First-principles data

trigonal BiSnAuNi in P3m1, trigonal / optPBE-vdW (remark: doubtful: it includes the strain energy of another functional's geometry) / formation energy per atom -0.09 eV per atom
Ni3Nb2Si Laves phase / LDA (remark: doubtful: it includes the strain energy of another functional's geometry) / formation energy per atom -0.50 eV per atom
trigonal GaCaLiF6 in P312, trigonal / HSE06 / formation energy per atom -3.32 eV per atom
Cs7NaTe8 in Cm / PBEsol / formation energy per atom -0.83 eV per atom
monoclinic TlOsOCl4 in C2/m, monoclinic, sheet, 1 layer / mBEEF (remark: doubtful: it includes the strain energy of another functional's geometry) / formation energy per atom -0.78 eV per atom
tetragonal In8Mg in I4/mmm, tetragonal / r2SCAN / formation energy per atom -0.02 eV per atom
Co2Ni2Ge3Si5 in Cm / PET-OMat-S (machine-learned potential) / formation energy per atom -0.29 eV per atom
monoclinic Pt3V in P2_1/m, monoclinic / HSE06 (remark: doubtful: it includes the strain energy of another functional's geometry) / formation energy per atom -0.53 eV per atom [lab value: Pt3V (I4/mmm): formation enthalpy -110 kJ/mol (direct synthesis calorimetry at 1473 K)]
orthorhombic ZnTiHf3 in Cmcm, orthorhombic / PET-MAD-S 1.6 (machine-learned potential) / formation energy per atom -0.06 eV per atom
monoclinic ordered Hf0.5Ti2.5Rh4In in P2/m, monoclinic / PBEsol / formation energy per atom -0.73 eV per atom
SrCa2Ga2 in I4/mmm / HSE06 (remark: doubtful: it includes the strain energy of another functional's geometry) / formation energy per atom -0.28 eV per atom
orthorhombic WMo2TaSe8 in Pmm2, orthorhombic / LDA (remark: doubtful: it includes the strain energy of another functional's geometry) / formation energy per atom -0.71 eV per atom
monoclinic CoZrHfSi2 in C2/m, monoclinic / PBEsol / formation energy per atom -0.96 eV per atom
monoclinic TiNb2C3 in C2/m, monoclinic / SevenNet-l3i5 (machine-learned potential) / formation energy per atom -0.68 eV per atom
rhombohedral AlZnAg2Y4 in R-3m, rhombohedral / PBEsol / formation energy per atom -0.35 eV per atom
monoclinic Pt6Y2Si in C2/m, monoclinic / r2SCAN+SOC (remark: doubtful: it includes the strain energy of another functional's geometry) / formation energy per atom -1.11 eV per atom
corundum-type V2O3 / PBEsol (remark: doubtful) / formation energy per atom -2.40 eV per atom [lab value: formation enthalpy -290 kcal/mol (298 K)]
Zr3Pt3ZnGa2 in Amm2 / SG4 (remark: doubtful: it includes the strain energy of another functional's geometry) / formation energy per atom -0.95 eV per atom
Ru2Ir2Co5Pt in C2/m / PBEsol / formation energy per atom 0.10 eV per atom
Ba5SrTa2N6 in Amm2 / PBEsol / formation energy per atom -0.91 eV per atom
monoclinic AuBaSbTe3 in P2_1/m, monoclinic / HSE06 / formation energy per atom -0.72 eV per atom
tetragonal Cu2BaO2 in I4_1/amd, tetragonal / PBEsol / formation energy per atom -1.33 eV per atom
cubic Mo13Nb3 in Pm-3m, cubic / MACE-MPA-0 (machine-learned potential) / formation energy per atom -0.06 eV per atom
monoclinic Ni3Co2 in C2/m, monoclinic / RPA@PBEsol (remark: doubtful: it includes the strain energy of another functional's geometry) / formation energy per atom -0.01 eV per atom